- Ba₂ZrTiO₆ (space group P4mm): HSE06 average volume per atom 13.8 Å^3/atom
- Y₂Ag₂Au (space group I4/mmm): PBEsol, Reuss's bound at 300 K Reuss lower bound on the bulk modulus at room temperature from GGA-PBEsol 86.9 GPa
- LiMgN (lithium magnesium nitride) (space group R3̄m): r²SCAN computed VBM–CBM gap 1.43 eV; vs experiment: LiMgN (alloy, Fm-3m): band gap = 3.3 eV
- Ni3HgN (space group Pm-3m): r²SCAN total magnetic moment per atom 0.00 Bohr magnetons per atom
- CsNaPdP₂ (space group Cmcm): r²SCAN, of the electrons alone, at long wavelengths linear birefringence 1.105, refractive index n 2.941
- lucabindiite (KAs₄O₆Cl): the Bethe-Salpeter equation (on r²SCAN's bands) BSE binding energy of the lowest singlet exciton 0.676 eV, energy offset ΔE of the lowest optically bright exciton from the lowest singlet state 0.000 meV, total oscillator strength f_tot of the first bright exciton 6.11 per nm³, oscillator strength of the first bright exciton along its strongest polarization direction 9.2 per nm³, energy of the lowest singlet exciton relative to the lowest triplet 695.9 meV
- RbCu₄SeS₂ (space group Cmcm): r²SCAN+rVV10 average volume per atom 19.9 Å^3/atom
- Li₂RhAl (space group Fm3̄m): r²SCAN density ρ 4.72 g/cm^3, cohesive energy per atom 3.29 eV atom⁻¹, total DOS at the Fermi energy 0.309 per eV per atom
- Heusler ScNi₂Al: r²SCAN r2SCAN electron-phonon resistivity at room temperature in the lowest-resistivity direction 13.44 uOhm cm, ρ_max/ρ_min over crystal directions in r2SCAN 1, r2SCAN electron-phonon resistivity at 77 K in the Ziman approximation 2.31 uOhm cm, r2SCAN relative temperature coefficient of the electron-phonon resistivity, d(ln ρ)/dT, at room temperature 0.36 % per K, Drude momentum relaxation time at room temperature calculated with r²SCAN 12.4 fs, plasma energy ħω_p (r2SCAN) 5.41 eV
- TaNb₅As₄Se₁₀ (space group I4mm): HSE06 computed minimum vertical gap between the valence and conduction bands 1.45 eV, computed band gap with SOC 1.26 eV, density ρ 7.68 g/cm^3, formation energy with respect to competing phases 56 meV atom⁻¹
- MoMnP (space group Pnma): r²SCAN largest local moment 2.31 μ_B, μ0M 0.00 T, Fermi-level spin polarization magnitude 0.0 %, energy by which FM order is favored over the best competing order -78.1 meV per magnetic atom
- BaAu₂Sb₂ (space group I4/mmm): r²SCAN, for the best-conducting or the mean polarisation (remark: above a zero of ε1 at 2.43 eV that is too damped to count) energy of the lowest-lying plasmon mode for the most conducting or the mean polarization 11.05 eV
- ZrNiCuSn (space group F4̄3m): r²SCAN ΔEf -0.37 eV atom⁻¹
- CsLiTeO₃ (space group R3m): r²SCANh total magnetic moment per atom 0.00 Bohr magnetons per atom
- InAl4P5 (space group I-4): r²SCAN+rVV10 electron band mass 0.35 m0
- Pb₃HfSiSe₇ (space group P6₃), temperature: 300: Boltzmann equation in r²SCAN average phonon linewidth-to-frequency ratio at room temperature from the Boltzmann transport equation with r2SCAN 8.9 %
- MoSe2O7 (space group P1): r²SCAN+rVV10 static relative permittivity 12.1
- InSiHS (space group Pmn2₁): r²SCAN+rVV10 electron band mass 0.38 m0
- SrZnSi (space group P63/mmc): HSE06 ΔEf -0.45 eV atom⁻¹
- LaSiBi (space group Cmcm): r²SCAN+rVV10 density ρ 7.47 g/cm^3, cohesive energy per atom 4.60 eV atom⁻¹, total DOS at the Fermi energy 0.294 per eV per atom
- AgScS₂ (space group P3m1): r²SCAN+rVV10 total magnetic moment per atom 0.00 Bohr magnetons per atom
- TiFeOsSi (space group P3m1): r²SCAN ΔEf -0.58 eV atom⁻¹
- LaAuSiH (space group P-3m1): r²SCAN resistivity ρ at 300 K 47.1 uOhm cm
- Sr₂SnGeO₆ (space group I4/m): r²SCAN ΔEf -2.46 eV atom⁻¹